Calculations on BiInO$_3$ (bismuth indate) [Pna2$_1$] (+0.8% uniaxial strain parallel to [010]) with PET-OMAD-S (machine-learned potential) yield a strain energy per atom of 0.322 meV per atom and a tension-positive uniaxial stress of 0.956 GPa.
Calculations on C$_4$H$_5$N$_3$O$_2$ [P1] with r²SCAN+D4 yield a volume per atom of 9.3 Å³ per atom. When C4H5N3O2 (P1) is measured, the volume is 9.69 Å³/atom (105 K, diffraction).
With GW (G0W0 from r²SCAN), we obtain for Cd2Zn3Se3Te2 [R3m] (at 1.5 GPa) a computed electronic band gap of 1.04 eV.
Calculations on Ba$_2$RuZnN (barium ruthenium zinc nitride) [P4/mmm] with r²SCAN yield a volume per atom of 25.2 Å³ per atom.
With AK13, we obtain for B-Ta2O5 [C2/c] (-4.5% uniaxial strain along [100], other dimensions held) a computed electronic band gap of 4.02 eV. Experiment gives unstrained Ta2O5 (Amm2) a band gap of 4.0 eV (powder, diffuse reflectance).
Calculations on AsCuNb$_6$P [P$\bar{6}$] (biaxially strained by +1.2% in the (0001) plane) with r²SCAN+SOC yield a volume per atom of 16.7 Å³ per atom.
With DFT-LDA, we obtain for U$_2$Rh$_2$In intermetallic [P4/mbm] a computed electronic band gap of 0.00 eV. Experiment gives U2Rh2In (P4/mbm) a band gap of 0 eV (a metal, no gap).
With PET-MAD-S 1.6 (machine-learned potential), we obtain for STeY$_2$ [P6$_3$/mmc] a stiffness matrix element C44 of 60.33 GPa, a Poisson's ratio (Voigt–Reuss–Hill average) of 0.248, a polycrystalline longitudinal sound velocity of 4.775 km/s, a shear sound speed (polycrystalline) of 2.764 km/s and a Θ$_D$ (elastic) of 312.6 K.
With mBEEF, we obtain for LaYMn$_2$Al$_6$ intermetallic [Fm$\bar{3}$m] a near-Fermi-level density of states (DOS, window half-width ≈ 0.2 eV) of 0.324 states/eV per atom.
Calculations on zircon-type gadolinium vanadate with HSEsol yield a computed electronic band gap of 4.36 eV.
With GGA-PBEsol, we obtain for RuCu3Al3 [R3m] a near-Fermi-level density of states (DOS, window half-width ≈ 0.2 eV) of 0.553 states/eV per atom.
Calculations on MoSe$_3$Te$_3$W$_2$ [P3m1] with DFT-LDA yield a computed electronic band gap of 0.00 eV.
With AM05, we obtain for MnFe2Pt2Pd [P4/mmm] (on the lattice of MnFe2Pt2Ni) a near-Fermi-level density of states (DOS, window half-width ≈ 0.2 eV) of 0.892 states/eV per atom, a spin polarization near the Fermi level of -13.54 % and a maximum site-projected spin moment of 3.337 μ_B.
With PET-OMat-S (machine-learned potential), we obtain for Hg$_4$PbS$_2$Se$_4$Zn [Cm] a frequency of the lowest Γ-point optical mode (negative values denote imaginary frequencies) of 21.82 cm-1.
With GGA-PBEsol, we obtain for MgTiIrAl intermetallic [F$\bar{4}$3m] a stiffness matrix element C44 of 123.4 GPa, a Poisson's ratio (Voigt–Reuss–Hill average) of 0.293, a polycrystalline longitudinal sound velocity of 5.668 km/s, a shear sound speed (polycrystalline) of 3.065 km/s and a Θ$_D$ (elastic) of 414.2 K.
With r²SCAN, we obtain for Sr3Mg2Ag2Bi4 [P-3m1] (-2.4% biaxial strain in the (0001) plane) a strain energy per atom of 13.35 meV per atom and a ⟨σ$_∥$⟩ (tension positive) of -2.943 GPa.
With HSE, we obtain for Ge$_2$SSeSn$_2$Te$_2$ [Pm] an a-axis length of 7.208 Å, a cell parameter along the b axis of 4.162 Å, a unit-cell edge length c of 7.645 Å, a crystal density of 5.713 g/cm³, a nearest-neighbor distance averaged over all atoms of 2.772 Å and a conventional-cell β of 108.4 degrees.
Calculations on TaAgCu [P4/nmm] with AM05 yield a near-Fermi-level density of states (DOS, window half-width ≈ 0.2 eV) of 0.426 states/eV per atom.
Calculations on C$_{40}$H$_{42}$ [P$\bar{1}$] (at p = 1 GPa) with rVV10 yield a computed E$_g$^dir of 1.575 eV. In experiments on C40H42 (P-1), the optical gap is 2.47 eV (film, optical absorption onset).
With MACE-MPA-0 (machine-learned potential), we obtain for MoRuSi (molybdenum ruthenium silicide) [P$\bar{6}$m2] (lattice parameters set to MoRuGe values) a stiffness matrix element C44 of 36.54 GPa, a Poisson's ratio (Voigt–Reuss–Hill average) of 0.384, a polycrystalline longitudinal sound velocity of 5.732 km/s, a shear sound speed (polycrystalline) of 2.492 km/s and a Θ$_D$ (elastic) of 341.9 K.
With r²SCAN+rVV10, we obtain for C$_{10}$O$_{10}$Re$_2$ [C2/c] (remark: doubtful) an effective mass of electrons of 2.16 m0.
With AK13, we obtain for As$_2$Ga$_2$PSb [Imm2] a computed electronic band gap of 0.23 eV.
Calculations on Ba3WO6 [Fm-3m] (at 15 GPa) with rSCAN yield a computed E$_g$^dir of 2.711 eV.
With DFT-LDA, we obtain for C$_6$Cl$_3$F$_3$ [C2/c] (remark: doubtful) a harmonic average of the effective mass of holes over crystal directions of 5.834 m0.